{"compound": "thallium(I) telluride (Tl₂Te)", "space_group": "P-3m1, No. 164", "system": "biaxial ε∥ = +1.5%, (0001) plane", "method": "DFT-r2SCAN", "energy relative to the unstrained cell [meV/atom]": 1.406, "mean in-plane stress, positive in tension [GPa]": 0.413}
{"compound": "NbWCo3", "space_group": "Cc", "method": "DFT-PBEsol", "density of states within about 0.2 eV of the Fermi level [states/eV per atom]": 0.839}
{"compound": "Hg₃ZnS₄", "space_group": "Amm2, No. 38", "system": "Ima2-type ordering", "method": "BEEF-vdW", "remark": "doubtful: it includes the strain energy of another functional's geometry", "energy relative to the P-43m order [meV/atom]": 11.66}
{"compound": "tungsten disulfide (WS₂)", "system": "atomically thin sheet, isotropic in-plane strain of -0.5%", "method": "DFT-r2SCAN", "electron affinity [eV]": 3.89}
{"compound": "Tl2GeBr3Cl2I", "space_group": "Cm", "method": "PET-OMat-S (machine-learned potential)", "volume [Å³ per atom]": 33.6}
{"compound": "Tl₂PdF₃Br", "space_group": "Amm2, No. 38", "method": "SevenNet-l3i5 (machine-learned potential)", "energy of formation [eV per atom]": -1.38}
{"compound": "BSiPN₄", "space_group": "R3, No. 146", "method": "PET-OMat-S (machine-learned potential)", "remark": "without LO-TO splitting", "top optical phonon [cm⁻¹]": 1358}
{"compound": "BeCdSnO4", "space_group": "I-4", "method": "PBEsol+D3(BJ)", "mean electron mass [electron masses]": 0.25}
{"compound": "MoMnIrGe", "space_group": "F-43m, No. 216", "system": "ε_[001] = +1%, uniaxial", "method": "DFT-r2SCAN", "remark": "doubtful", "volume [Å³ per atom]": 14.1}
{"compound": "DyCu₂Si₂", "space_group": "I4/mmm, No. 139", "system": "+2% strain along [001], no Poisson relaxation", "method": "PBEsol+SOC", "remark": "doubtful: the cells may be in different spin or electronic states, so their differences needn't come from the stated change", "density of states within about 0.2 eV of the Fermi level [states/eV per atom]": 1.540, "largest spin moment on one atom [μB]": 4.561, "largest orbital moment on one atom, in size [μB]": 3.031, "experimental value": "unstrained DyCu2Si2 (I4/mmm): ordered moment = 8.3 μB (for Dy)"}
{"compound": "C₆H₂B₂Cl₂Se₄", "space_group": "P-1, No. 2", "system": "at 2 GPa", "method": "rVV10", "volume [Å³ per atom]": 16.6}
{"compound": "Cu2Ag", "space_group": "P63/mmc", "method": "LAK", "remark": "doubtful: it includes the strain energy of another functional's geometry", "energy of formation [eV per atom]": 0.24}
{"compound": "dinickel silicide (Ni₂Si)", "space_group": "Pnma, No. 62", "system": "biaxial ε∥ = -0.75%, (100) plane", "method": "r2SCAN+rVV10", "volume [Å³ per atom]": 10.5, "experimental value": "unstrained Ni2Si (Pnma): volume = 10.92 Å³/atom (diffraction)"}
{"compound": "zinc-blende cadmium sulfide", "system": "+3% strain along [110], no Poisson relaxation", "method": "PBE0", "calculated band gap [eV]": 2.51, "experimental value": "unstrained CdS (sphalerite, F-43m): band gap = 2.4 eV"}
{"compound": "Ga₇P₂Bi₂Sb₃", "space_group": "R3m, No. 160", "system": "at 8 GPa", "method": "DFT-r2SCAN", "lattice constant a [Å]": 4.086, "lattice constant c [Å]": 70.48, "density [g/cm³]": 6.516, "mean distance to the nearest neighbour [Å]": 2.457, "shortest distance from Sb to its first shell of neighbours [Å]": 2.527, "longest distance from Sb to its first shell of neighbours [Å]": 2.575}
{"compound": "Ba₂MgAgAl₄", "space_group": "C2/m, No. 12", "method": "optB88-vdW", "density of states within about 0.2 eV of the Fermi level [states/eV per atom]": 0.680}
{"compound": "ScNi₂Zn", "space_group": "P4/mmm, No. 123", "system": "constrained to the TiNi₂Zn lattice", "method": "PET-OMat-S (machine-learned potential)", "elastic constant C44 [GPa]": 83.86, "Poisson's ratio (Hill average)": 0.364}
{"compound": "Mg₃Pd₄Ga₂", "space_group": "P-3m1, No. 164", "system": "biaxial ε∥ = +1.2%, (0001) plane", "method": "DFT (LDA)", "density of states within about 0.2 eV of the Fermi level [states/eV per atom]": 0.372}
{"compound": "Sc3GeN", "space_group": "Pm-3m", "method": "HSE12", "lowest optical phonon at the zone centre (negative if imaginary) [cm⁻¹]": 141.5}
{"compound": "B2 TiCo", "space_group": "Pm-3m, No. 221", "method": "SevenNet-0 (machine-learned potential)", "volume [Å³ per atom]": 13.2}
{"compound": "RbLiMoO4", "space_group": "P63", "method": "AM05", "volume [Å³ per atom]": 18.7}
{"compound": "zinc-blende indium phosphide", "space_group": "F-43m, No. 216", "method": "DFT-HSE06", "calculated band gap [eV]": 1.40, "experimental value": "band gap = 1.29 eV (298 K)"}
{"compound": "Cu₃Nb₂S₈", "space_group": "P-3m1, No. 164", "method": "r2SCAN+rVV10", "largest spin moment on one atom [μB]": 0.337}
{"compound": "calcium disulfide (CaS₂)", "space_group": "C2/c, No. 15", "method": "DFT (LDA)", "remark": "doubtful", "hole mass (harmonic mean over directions) [m_e]": 0.972}
{"compound": "NiZrGeAs", "space_group": "P4/nmm, No. 129", "system": "under +2.25% shear between [110] and [001]", "method": "DFT-PBEsol", "net moment [μB per atom]": 0.04}
{"compound": "Ru2AgCu3", "space_group": "Amm2", "method": "DFT-r2SCAN", "longest distance from Cu to its first shell of neighbours [Å]": 2.881}
{"compound": "Co5Fe3", "space_group": "Cmmm", "method": "DFT-PBEsol", "remark": "doubtful", "density [g/cm³]": 8.863, "mean distance to the nearest neighbour [Å]": 2.398, "mean distance from the Co site to its 12 nearest neighbours [Å]": 2.530}
{"compound": "CaMgF₄", "space_group": "Cmcm, No. 63", "method": "DFT-r2SCAN", "energy of formation [eV per atom]": -3.96}
{"compound": "CdSnGeO₅", "space_group": "C2/c, No. 15", "method": "HLE17", "mean electron mass [electron masses]": 0.30}
{"compound": "arsenic monosulfide (AsS)", "space_group": "C2/c, No. 15", "system": "at 3 GPa", "method": "M11", "remark": "doubtful: differences from other cells or methods may come from unequal k-meshes, smearings or other settings", "calculated smallest direct gap [eV]": 6.544}
{"compound": "Ta₂MoO₈", "space_group": "Cmm2, No. 35", "system": "at 5 GPa", "method": "optB88-vdW", "mean electron mass [electron masses]": 0.60}
{"compound": "KNaMnCl₆", "space_group": "C2, No. 5", "system": "parallel spin alignment", "method": "DFT-PBEsol", "largest spin moment on one atom [μB]": 2.673}